DFT results

A nitrogen substitutional on oxygen (NO) (next to 1 Cd and 3 Mg) in MgCdZnO3 (P1, #1) (1 in 12) was studied in DFT (PBEsol) (remark: doubtful), where its maximum site-projected spin moment equals 0.425 μ_B. Cd5Hg2SeTe6 (Imm2, #44) was studied in DFT (PBE), where its theoretical occupied-unoccupied gap equals 0.061 eV and its theoretical maximum bandgap in the neighbourhood of the Fermi energy equals 0.252 eV. Experiment gives GaN (P63mc) an ionisation energy of 7.5 eV (p-type; sum of electron affinity and band gap). The (110) surface plane of zinc-blende gallium mononitride (6.4 Å film) was studied in DFT (PBE), where its E_vac − E_VBM equals 5.8 eV. Si2CGe (P3m1, #156) was studied in r²SCAN+D3(BJ), where its density of states N(E) averaged over approximately E_F ± 0.4 eV equals 0.154 states/eV per atom. The (101) surface of CsMn2P2 (I4/mmm) (11.1 Å film) was studied in DFT (PBE), where its mean NN distance equals 2.510 angstrom, its distance between the top and bottom atomic planes of the slab equals 9.874 angstrom and its shortest interatomic contact equals 2.214 angstrom. Within DFT (PBE), a sheet of SnGeSe2 (remark: doubtful) is found to have an electron affinity (EA) of 3.7 eV. In experiments on CuGaTe2 (I-42d), a = 5.99 Å (298 K). chalcopyrite copper gallium ditelluride was studied in r2SCAN meta-GGA, where its unit cell dimension a equals 6.037 angstrom and its lattice parameter c equals 12.00 angstrom. Within DFT (PBE), the (110) surface plane of fluorite-type nickel disilicide (3.8 Å film) is found to have a surface energy γ of 1.2 J/m^2. Within EAM (force field), MgCu3 (R-3m, #166) is found to have a VRH shear modulus G of 23.05 GPa, a Hill Young's modulus E_H of 63.75 GPa, a C11 of 127.6 GPa, a C12 of 71.67 GPa, a C13 of 65.42 GPa and a C33 of 159.8 GPa. Within r²SCAN+rVV10, neutral oxygen in an interstitial position (O_i) in ordered WSe0.25Te1.75 (Cm, #8) (24-atom cell, from the pure elements) is found to have an E_form of -1.1 eV. Within PBE+D3(BJ), a neutral sulfur vacancy defect (VS) (next to 3 Ti) in ZrTiS2Se2 (P3m1, #156) (under -3% of biaxial strain in the (0001) plane, 24-atom cell, from the pure elements) is found to have an E_form of 3.3 eV. Tl2InSbS4 (I-42m) was studied in AM05, where its formation enthalpy equals -0.2 eV per atom. A neutral native arsenic interstitial (As_i) in InGaNAs (R3m, #160) (28-atom cell) was studied in DFT (PBE), where its maximum atomic displacement in the host lattice equals 0.957 angstrom. Within PET-OMat-S (machine-learned potential), Ta5Nb3C2N2 (Pm, #6) is found to have a v_t (polycrystal) of 2.849 km/s and a θ_D from elastic constants of 394.8 K. Within DFT (PBE), Sc4AlInN6 (C2/m) is found to have a m_e* of 0.47 m0. An atomically thin sheet of SnZrO4 was studied in WC, where its theoretical band gap equals 2.7 eV. Within PBE+D3, Li2Si (R-3m, #166) is found to have a density of states N(E) averaged over approximately E_F ± 0.4 eV of 0.179 states/eV per atom. Experiment gives CaF2 (fluorite, Fm-3m) a surface energy of 0.45 J/m² (controlled cleavage). The (010) surface of CaF2 (Pnma) (7.1 Å film) was studied in DFT (PBE) (remark: doubtful: it includes the strain energy of another functional's geometry), where its surface energy γ equals 0.5 J/m^2. Within DFT (PBEsol), ordered Sn0.375Si0.625 (P-43m, #215) is found to have a theoretical maximum bandgap in the neighbourhood of the Fermi energy of 0.409 eV and a theoretical occupied-unoccupied gap of 0.409 eV. As measured, MgO (Fm-3m) has an ionisation energy of 9.1 eV (UPS). The (110) surface of MgO (Fm-3m) (6.0 Å film) was studied in PBE0@PBE, where its E_vac − E_VBM equals 6.5 eV. An atomically thin sheet of MoS2 (moly disulfide) was studied in DFT (PBE), where its electron affinity (EA) equals 4.3 eV. As measured, GaAlO3 (alloy, R-3c) has a band gap of 6.45 eV (film, XPS energy-loss onset). The (001) surface plane of monoclinic GaAlO3 (C2/m, #12) (16.5 Å film) was studied in PBE+D3, where its theoretical band gap equals 1.7 eV. The (11-20) surface of B2NP (R3m) (10.1 Å film) was studied in PW91 (remark: doubtful: it includes the strain energy of another functional's geometry), where its surface energy γ equals 0.4 J/m^2. Within DFT (PBE), a neutral germanium vacancy defect (VGe) in MgGeCS (Pmm2, #25) (32-atom cell) is found to have a net spin magnetic moment per cell of 3.956 μ_B and a maximum site-projected spin moment of 1.483 μ_B.